Calculations on SnGeSi₄ in P3m1 (+1.6% [0001] uniaxial strain, lateral dimensions fixed) with HSE06 (remark: doubtful) yield a computed electronic band gap of 0.26 eV.
With HSE06, we obtain for AgTi₂ in I4/mmm a wavenumber of the lowest-lying optical phonon at the Brillouin zone centre (negative if imaginary) of 129.0 1/cm.
With SevenNet-l3i5 (machine-learned potential), we obtain for LuAgO in P4/nmm a formation energy per atom of -2.06 eV/atom.
With PBEsol, we obtain for Ba₃OTe₂ in P3̄m1 a me* of 0.39 mₑ.
With r2SCAN-L, we obtain for Cu₇Si in Fm3̄m (+1% axial strain in the [110] direction) a cell volume per atom of 11.8 Å3/atom.
Calculations on 2H-niobium diselenide (biaxial ε∥ = +3%, (0001) plane) with HSE06+D3(BJ) yield a cell volume per atom of 21.5 Å3/atom. When unstrained NbSe2 (P63/mmc) is measured, the volume is 21.44 Å³/atom (diffraction).
Calculations on Pt₃CaB in P4mm with r2SCAN+rVV10 yield a D(E) averaged from about 0.2 eV below to about 0.2 eV above EF of 0.321 states/eV per atom.
Calculations on IrPSe in Pmn2₁ with PBEsol yield a mh* (harmonic average over directions) of 0.339 mₑ, a polycrystalline shear modulus in the Voigt-Reuss-Hill approximation of 101.0 GPa, a Young's modulus (Voigt–Reuss–Hill average) of 256.2 GPa, a νH of 0.268 and an isotropic aggregate VP of 5.664 km/s.